First-principles data

MnP-type nickel monosilicide (Pnma, No. 62)
functional: revPBE+D3
elastic stiffness constant C33: 242 GPa
elastic stiffness constant C44: 128 GPa
elastic stiffness constant C66: 153 GPa

tetragonal diiron arsenide (P4/nmm, No. 129)
functional: DFT (PBEsol)
a: 3.555 angstrom
lattice parameter c: 5.780 angstrom
measured: a = 3.63, c = 5.97 Å (Cu2Sb type)

hexagonal yttrium disilicide (P6/mmm, No. 191)
functional: r2SCAN+rVV10
a: 4.059 angstrom
lattice parameter c: 3.984 angstrom
measured: a = 3.85, c = 4.14 Å (AlB2 type)

β-cadmium tellurite
functional: rVV10
cell volume per atom: 15.5 A^3/atom
measured: volume = 14.95 Å³/atom (293 K, diffraction)

tetragonal LTB (I4_1cd, No. 110)
functional: HSE06+D3
formation energy from the elements: -2.55 eV atom⁻¹
measured: formation enthalpy = -803.6 kcal/mol (polycrystal, 298 K, solution calorimetry)

sillenite bismuth silicon oxide
functional: DFT (r2SCAN)
bulk elastic modulus: 63 GPa
measured: bulk modulus = 63 GPa (powder, synchrotron X-ray diffraction under pressure)

manganese metasilicate clinopyroxene
functional: optB88-vdW
spin magnetic moment of Mn: 4.08 Bohr magnetons

zinc-blende cadmium selenide
functional: RPBE
bulk elastic modulus: 39 GPa
measured: CdSe (wurtzite, P63mc): bulk modulus = 53 GPa

BaSn2S5 (Pccn)
functional: LAK
cell volume per atom: 26.9 A^3/atom
measured: volume = 25.21 Å³/atom (293 K, diffraction)

orthorhombic Cu3K3S7Th2 (Cmcm, No. 63), using the r²SCAN-relaxed structure
functional: B3LYP
computed E_gap: 2.79 eV
measured: optical gap = 2.49 eV (at an unstated temperature, by optical spectroscopy)

rock-salt tantalum carbide (Fm-3m, No. 225)
functional: SCAN
a: 4.443 angstrom
measured: a = 4.456 Å

bixbyite In2O3 (Ia-3)
functional: DFT (PBE)
computed minimum direct band gap: 0.94 eV
measured: band gap = 2.95 eV (ceramic, diffuse reflectance)

trigonal Ba3Bi2O9Te (P-3c1, No. 165)
functional: hybrid DFT (HSE06)
computed minimum direct band gap: 3.27 eV

GaV4S8 (F-43m)
functional: MS2
spin magnetic moment of V: 1.50 Bohr magnetons
measured: GaV4S8 (rhombohedral lacunar spinel, R3m): ordered moment = 0.22 μB (for V, 1.5 K, powder neutron diffraction)

orthorhombic lead tetraborate (Pmn2_1, No. 31)
functional: SCAN
formation energy from the elements: -2.43 eV atom⁻¹
measured: formation enthalpy = -2858 kJ/mol (298 K)

calcite-type vanadium borate, DFT+U geometry obtained with the r2SCAN functional
functional: B3LYP
computed E_gap: 2.92 eV

MoPt2-type Pt2V (Immm, No. 71)
functional: BLYP
formation energy from the elements: -0.54 eV atom⁻¹
measured: formation enthalpy = -111.6 kJ/mol (direct synthesis calorimetry at 1473 K)

monoclinic lithium trivanadate (P2_1/m, No. 11)
functional: HSEsol
maximum Gamma-point phonon wavenumber with the LO-TO correction: 1124 cm^-1

zinc-blende magnesium sulfide
functional: hybrid DFT (HSE06)
a: 5.663 angstrom
measured: a = 5.62 Å (zincblende)

rhombohedral antimony arsenide (R3m, No. 160)
functional: DFT (LDA)
cell volume per atom: 24.5 A^3/atom
measured: SbAs (R-3m): volume = 25.35 Å³/atom (diffraction)

monoclinic FePb4S14Sb6 (P2_1/c, No. 14)
functional: BLYP
remark: it relaxed far from the starting structure
high-frequency relative permittivity: 9.69

monoclinic tungsten dioxide
functional: r2SCAN+D3
a: 5.549 angstrom
b lattice parameter: 4.904 angstrom
lattice parameter c: 5.659 angstrom
unit cell parameter beta: 120.77 deg
measured: a = 5.575, b = 4.9, c = 5.663 Å (polycrystal, powder X-ray diffraction, on the paper's own axes)

rock-salt ytterbium monosulfide (Fm-3m, No. 225)
functional: r2SCAN0
remark: without LO-TO splitting
highest-frequency Γ mode without LO–TO splitting: 193 cm^-1
measured: zone-centre TO phonon = 195 cm⁻¹ (300 K)

monoclinic germanium phosphide (C2/m, No. 12), after r2SCAN+rVV10 structural relaxation
functional: LAK
computed E_gap: 1.02 eV
measured: band gap = 0.9 eV